crystal	symmetry	case	functional	remark	result	measured
CuRbCs4O2Te	P4/mmm	applied [110]–[001] shear of +2.25%	TASK	-	theoretical electronic band gap 2.5 eV	-
SrCuAgSiSSe3	P1	-	MACE-MPA-0 (machine-learned potential)	-	modulus of rigidity (Hill average) 17.27 GPa; Hill Young's modulus E_H 45.25 GPa; Poisson's ratio (Voigt–Reuss–Hill average) 0.310; longitudinal wave speed c_L in a polycrystal 3.555 km s⁻¹; S-wave velocity of the polycrystalline material 1.867 km s⁻¹; Debye temperature from elastic wave velocities 217.7 K	-
LaCoSi3	I4mm	-	PET-OMat-S (machine-learned potential)	-	heat of formation -0.7 eV atom⁻¹	-
Sc3AsS2Se4	Cm	-	LDA	-	theoretical electronic band gap 0.8 eV	-
Ga3P2As	Imm2	on the lattice of Al3P2As	HSE12s	-	theoretical electronic band gap 2.1 eV	-
AlCuNiNb	P-6m2	-	PBEsol	-	bulk elastic modulus 181 GPa	-
GeSi5C2	Pmm2	+3.6% uniaxial strain along [100]	HSE06	-	lowest optical phonon frequency at Γ (imaginary shown as negative) 108.4 cm-1	-
CoSi2	I4/mcm	on the lattice of CoGe2	LDA	-	density of states within about 0.4 eV of the Fermi energy 0.412 states/eV per atom	-
CdHg2Se3	P3m1	-	PET-OMAD-S (machine-learned potential)	-	heat of formation -0.3 eV atom⁻¹	-
GaCdPdBa	R3m	uniaxial strain ∥ [0001]: +2%	optB86b-vdW	-	average volume per atom 26 Å³ per atom	-
ZrRuGa	P-62m	-	r²SCAN+SOC	-	density of states within about 0.2 eV of the Fermi energy 0.273 states/eV per atom	-
CrMo3	Immm	+2% (001) biaxial strain	LDA	-	theoretical electronic band gap 0.0 eV	-
MgCa3Se4	P-43m	-	PET-OMAD-S (machine-learned potential)	-	average volume per atom 32 Å³ per atom	-
cesium silicofluoride	Fm-3m	-	GLLB-SC	-	theoretical direct band gap 13.36 eV	-
InAuHf	F-43m	-	PET-OMAD-S (machine-learned potential)	-	modulus of rigidity (Hill average) 56.40 GPa; Hill Young's modulus E_H 147.1 GPa; elastic stiffness coefficient c11 184.6 GPa; elastic stiffness coefficient c12 95.21 GPa; elastic stiffness coefficient c44 65.89 GPa; Poisson's ratio (Voigt–Reuss–Hill average) 0.304	-
Ga4Br3Cl	Cm	-	rVV10	-	calculated density 3.938 g cm⁻³; nearest-neighbor distance averaged over all atoms 2.532 Å; unit cell dimension a 7.788 Å; b-axis lattice constant 9.498 Å; lattice constant c 6.617 Å; lattice parameter β (conventional cell) 107.3 deg	-
AgPSnS4	Imma	-	PBEsol	without LO-TO splitting	highest-frequency Γ mode without LO–TO splitting 364 cm-1	-
Ca3BAsO3	P6_3/mmc	-	r²SCAN+D4	-	average volume per atom 17 Å³ per atom	-
AuPdCuLa	Pmmm	-	PET-OMAD-S (machine-learned potential)	without LO-TO splitting	highest-frequency Γ mode without LO–TO splitting 149 cm-1	-
Hf3Ba4O10	I4/mmm	at 2 gigapascals	PBEsol	-	lowest optical phonon frequency at Γ (imaginary shown as negative) 50.38 cm-1; average ε_∞ 4.632; polarization-averaged long-wavelength refractive index 2.152; linear birefringence (e-ray index minus o-ray index) 0.011	-
NbW2C2N	Amm2	-	WC	-	density of states within about 0.2 eV of the Fermi energy 0.139 states/eV per atom	-
tin(IV) oxide	C2/m	-	PBEsol	without LO-TO splitting	highest-frequency Γ mode without LO–TO splitting 855 cm-1	SnO2 (rutile (cassiterite), P42/mnm): highest zone-centre phonon = 773 cm⁻¹ (Raman)
PtSn2Se6	P-31m	biaxially strained by +1.5% in the (0001) plane, cell otherwise fixed	r²SCAN+rVV10	-	nearest-neighbor distance averaged over all atoms 2.570 Å; distance from platinum to the closest atom in its first coordination shell 2.525 Å; distance from Pt to its farthest first-shell neighbor 2.525 Å	-
Zn2Pd2MgBa	P-3m1	-	GAM	-	lowest optical phonon frequency at Γ (imaginary shown as negative) 42.10 cm-1	-